Within r2SCAN+rVV10, HfRhCu₂(211) in No. 216 is found to have a γ_surf of 2.0 J m-2.
Fe2Sn13 in P-1 was studied in DFT-r2SCAN, where its net magnetization equals 0.0 μB/atom.
Ta₅Ge₃B in No. 193 was studied in DFT-r2SCAN, where its atomic volume equals 15 Å³ per atom.
Within DFT-r2SCAN, LaPt3 in Pm-3m is found to have a rigidity modulus of 49 GPa and a Young's modulus E of 134 GPa.
RhPdPb₄ in No. 97 was studied in r2SCAN+rVV10, where its atomic volume equals 22 Å³ per atom.
Within r2SCAN+rVV10, Ti₆C₅ in No. 12 is found to have an elongation of the equilibrium crystal habit of 1.01, a particle flatness (Wulff model) of 1.01, a fractional area of the dominant set of symmetry-equivalent faces on the Wulff polyhedron of 62 %, a surface energy weighted by Wulff facet area fractions of 2.31 J m-2, a formation energy ΔEf for a 5 nm crystallite of -0.778 eV/atom and an ECS sphericity of 0.83.
Within DFT-r2SCAN, ScNiGa2 in Cmcm is found to have a computed bandgap energy of 0.0 eV.
Within DFT-r2SCAN, LaPd₈Cu₄ in No. 139 is found to have a ΔEf of -0.3 eV/atom.
Within DFT-HSE06, TlI-type SnS is found to have a computed direct band gap of 1.11 eV and a computed Eg (with SOC) of 0.55 eV. In the lab, SnS (alpha-SnS, orthorhombic Pnma) shows a band gap of 1.05 eV. In the lab, SnS (orthorhombic layered Pmcn, Pnma) shows a smallest direct gap of 1.29 eV (300 K, polarised photoluminescence).
KGe₃As₃ in No. 62 was studied in r2SCAN+rVV10, where its D_calc equals 4.53 g/cm³, its E_hull (compound itself excluded from the hull) equals 12 meV/atom and its cohesive energy (E_coh) equals 3.43 eV/atom.
Within r2SCAN+rVV10, MgScAlO₄(001) in No. 11 is found to have an ionization energy of 7.0 eV.
PdIn₃₁Te₁₆Se₃₂(100) in No. 1 was studied in r2SCAN+rVV10, where its γ_surf equals 0.5 J m-2.